DFT results

r2SCAN meta-GGA gives an As-for-Al substitution (As_{Al}) in AgAlO2 in P63/mmc, no. 194 (substituted fraction x = 1/8) a calculated largest gap near E_F of 0.317 eV and a calculated energy gap between occupied and unoccupied states of 0.317 eV. In the lab, undoped AgAlO2 (Pna21) shows a band gap of 2.83 eV.
HSE06 hybrid DFT gives an As-for-Ta substitution (As_{Ta}) in M'-type YTaO4 (substituted fraction x = 1/4) a calculated largest gap near E_F of 5.674 eV and a calculated energy gap between occupied and unoccupied states of 5.674 eV. Measurements on YTaO4 (P2/c) find an optical gap of 5.1 eV (at an unstated temperature, from absorption and luminescence, on a powder).
HSE06 hybrid DFT predicts that an As-for-S substitution (As_{S}) in a sheet of ordered GaSe0.5S0.5 (substituted fraction x = 1/8) has a calculated largest gap near E_F of 1.574 eV, a calculated energy gap between occupied and unoccupied states of 0.952 eV, a total spin magnetic moment of the cell of 1 Bohr magnetons and a maximum site-projected spin moment of 0.308 Bohr magnetons.
r2SCANh predicts that a W-for-Si substitution (W_{Si}) in chalcopyrite MgSiP2 (substituted fraction x = 1/10) has a calculated largest gap near E_F of 1.057 eV and a calculated energy gap between occupied and unoccupied states of 0.881 eV. When undoped MgSiP2 (chalcopyrite, I-42d) is measured, the band gap is 2.34 eV (UV-vis-NIR transmittance).
B3PW91 predicts that 2H-SnS2 has a calculated largest gap near E_F of 2.611 eV and a calculated energy gap between occupied and unoccupied states of 2.611 eV. As measured, it has a band gap of 2.3 eV (hexagonal).
HSE06 hybrid DFT predicts that a Cl-for-Te substitution (Cl_{Te}) (next to 4 Cd) in ordered Cd0.6Hg0.4Te in Cm, no. 8 (substituted fraction x = 1/15) has a calculated largest gap near E_F of 0.529 eV and a calculated energy gap between occupied and unoccupied states of 0.000 eV.
DD-RSH-CAM gives a neutral Ge vacancy (V_{Ge}) in Na2CdGeO4 in I-4, no. 82 (40-atom host supercell) a calculated largest gap near E_F of 5.191 eV, a calculated energy gap between occupied and unoccupied states of 5.191 eV, a total spin magnetic moment of the cell of 4 Bohr magnetons and a maximum site-projected spin moment of 0.987 Bohr magnetons.
DFT (PBEsol) predicts that a Sn-for-P substitution (Sn_{P}) (site 3 of 5) in ordered In0.5Al0.5P0.875As0.125 in P2, no. 3 (substituted fraction x = 1/14) (remark: doubtful) has a calculated largest gap near E_F of 0.441 eV.
AM05 predicts that CsCuZrSe3 in Cmcm has a calculated largest gap near E_F of 0.270 eV and a calculated energy gap between occupied and unoccupied states of 0.270 eV.
HSE06 hybrid DFT predicts that Bi substituting for Sn (site 1 of 2) in MgGeSn2O6 in R3 (1 in 8) has a calculated largest gap near E_F of 2.333 eV, a calculated energy gap between occupied and unoccupied states of 0.000 eV, a total spin magnetic moment of the cell of 1 Bohr magnetons and a maximum site-projected spin moment of 0.121 Bohr magnetons.
r2SCAN+D3(BJ) gives a neutral Te vacancy (V_{Te}) (site 1 of 4) in HgZn5Te6 in R3, no. 146 (24-atom host supercell) a calculated largest gap near E_F of 1.535 eV and a calculated energy gap between occupied and unoccupied states of 1.535 eV.
BLYP+D3(BJ) predicts that a Hg-for-Cd substitution (Hg_{Cd}) in MgCdZn4S6 in R3, no. 146 (substituted fraction x = 1/4) has a calculated largest gap near E_F of 2.202 eV and a calculated energy gap between occupied and unoccupied states of 2.202 eV.